Simulation summary

Task: estimate the G0W0@r2SCAN result for ReO₃Br (Pmn2₁).
Answer: calculated electronic energy gap Eg in the G0W0 approximation 3.09 eV

Task: estimate the G0W0@r2SCAN result for alpha-GeS.
Answer: calculated electronic energy gap Eg in the G0W0 approximation 1.86 eV
Experiment gives it a band gap of 1.65 eV.

Q: What does G0W0@r2SCAN give for Li2PbZnO4 (I-42m)?
A: The calculated electronic energy gap Eg in the G0W0 approximation is 2.63 eV.

Q: What does G0W0@r2SCAN give for RbSb₄O₆I (P6/mmm)?
A: The calculated electronic energy gap Eg in the G0W0 approximation is 4.16 eV.

Q: What does G0W0@r2SCAN give for ordered BSe₀.₅S₀.₅ (P3̄m1)?
A: The calculated electronic energy gap Eg in the G0W0 approximation is 3.10 eV.

Q: What does G0W0@r2SCAN give for VO(PO₄) (P4/n)?
A: The calculated electronic energy gap Eg in the G0W0 approximation is 3.57 eV.

Task: estimate the G0W0@r2SCAN result for 2H-SnS₂ (P3̄m1).
Answer: calculated electronic energy gap Eg in the G0W0 approximation 2.59 eV
Experimentally, it has a band gap of 2.34 eV (indirect absorption edge at 5-300 K).

Q: What does G0W0@r2SCAN give for FrSbO₃ (R3̄)?
A: The calculated electronic energy gap Eg in the G0W0 approximation is 4.77 eV.